First-principles data

[DFT (PBE)] SnGeSi6O16 (space group C2), +1% biaxial strain in the (010) plane: calculated E_g = 4.0 eV
[DFT (PBEsol)] ordered Zr0.25Hf0.75N (space group C2/m): mean distance between the hafnium site and the 6 closest atoms = 2.247 Å
[DFT (PBEsol)] CaSb2O6 (space group P-31m), on the lattice of PbSb2O6: ε(0) = 12
[DFT (PBEsol)] HfZrTiSe6, 2D sheet: calculated E_g = 0.0 eV
[r²SCAN+rVV10] Bi2Te2S (space group R-3m), +3.6% biaxial strain in the (0001) plane: cell volume per atom = 33 Å3/atom [measured: unstrained Bi2Te2S (R-3m): volume 32.29 Å³/atom (diffraction)]
[PBE+D3(BJ)] SnZrS4 (space group P-3m1) (remark: without LO-TO splitting): highest phonon wavenumber at q = 0 (without LO–TO splitting) = 356 cm⁻¹
[PET-OMAD-S (machine-learned potential)] WGePbO6 (space group P2), at 0.5 GPa: cell volume per atom = 19 Å3/atom
[HSE06 hybrid DFT] ZrSnSe4, 2D sheet: E_vac − E_CBM = 6.1 eV
[vdW-DF2] NbWSe4 (space group C2/m), +2% biaxial strain in the (100) plane (remark: doubtful): density of electronic states g(E) within roughly 0.4 eV on either side of the Fermi level = 0.473 states/eV per atom
[r2SCAN meta-GGA] GaAlAsSb (space group P3m1): cell volume per atom = 26 Å3/atom
[DFT-LDA] Sn2Ge2SeTe3 (space group Pm), -0.5% biaxial strain in the (001) plane: calculated E_g = 0.2 eV
[vdW-DF-cx] Sc2In (space group P6_3/mmc): cell volume per atom = 23 Å3/atom
[DFT (PBEsol)] SnOSe (space group Cm): mass density = 5.812 g/cc, mean NN distance = 2.320 Å, lattice parameter along the a axis = 11.74 Å, lattice parameter b = 7.001 Å, cell length c = 6.876 Å, cell angle beta (conventional cell) = 120.3 deg
[DFT (PBEsol)] KW2Se4 (space group Fd-3m), at 3 GPa: cell volume per atom = 25 Å3/atom
[DFT (PBE)] AlGaZnO4 (space group R3m) (remark: doubtful: it includes the strain energy of another functional's geometry): formation energy = -2.0 eV per atom
[DFT (PBEsol)] cotunnite-type PbBr2 (space group Pnma): lowest ω_opt(Γ) (< 0 if imaginary) = 15.95 cm⁻¹, orientationally averaged electronic relative permittivity ε_r,∞ = 6.283, zero-frequency electronic refractive index (directional average) = 2.507 [measured: refractive index 2.53 (white light)]
[SevenNet-0 (machine-learned potential)] Ga2AlPAs2 (space group Pm): bulk elastic modulus = 68 GPa
[DFT (PBE)] W2Mo5N7 (space group P-6m2): density of electronic states g(E) within roughly 0.4 eV on either side of the Fermi level = 0.563 states/eV per atom
[HSE06 hybrid DFT] 2H-SnS2 (space group P-3m1), +1% uniaxial strain along [1-100]: calculated direct gap E_g,dir = 2.288 eV [measured: unstrained SnS2 (CdI2 type (C6), P-3m1): smallest direct gap 2.88 eV (direct transition, optical absorption)]
[DFT (PBE)] TiW2NbO8 (space group Pmmm), +2% uniaxial strain along [010]: density of electronic states g(E) within roughly 0.4 eV on either side of the Fermi level = 0.479 states/eV per atom, ΔE vs. the undeformed cell = 6.412 meV/atom, uniaxial normal stress (compression negative) = 9.156 GPa
[HSE06@PBE] Cd2ZnCl6 (space group C2/m), +1.6% biaxial strain in the (010) plane: calculated direct gap E_g,dir = 5.040 eV
[DFT (PBE)] FeNi (space group Pm-3m): formation energy = 0.1 eV per atom
[DFT (PBE)] Ru, +2% biaxial strain in the (0001) plane: density of electronic states g(E) within roughly 0.2 eV on either side of the Fermi level = 0.867 states/eV per atom, avg. Fermi velocity v_F = 6.068 10⁵ m/s, ΔE vs. the undeformed cell = 20.52 meV/atom, avg. in-plane stress (+ = tension) = 11.58 GPa
[DFT (PBEsol)] WNbSi2 (space group Pmc2_1): cell volume per atom = 15 Å3/atom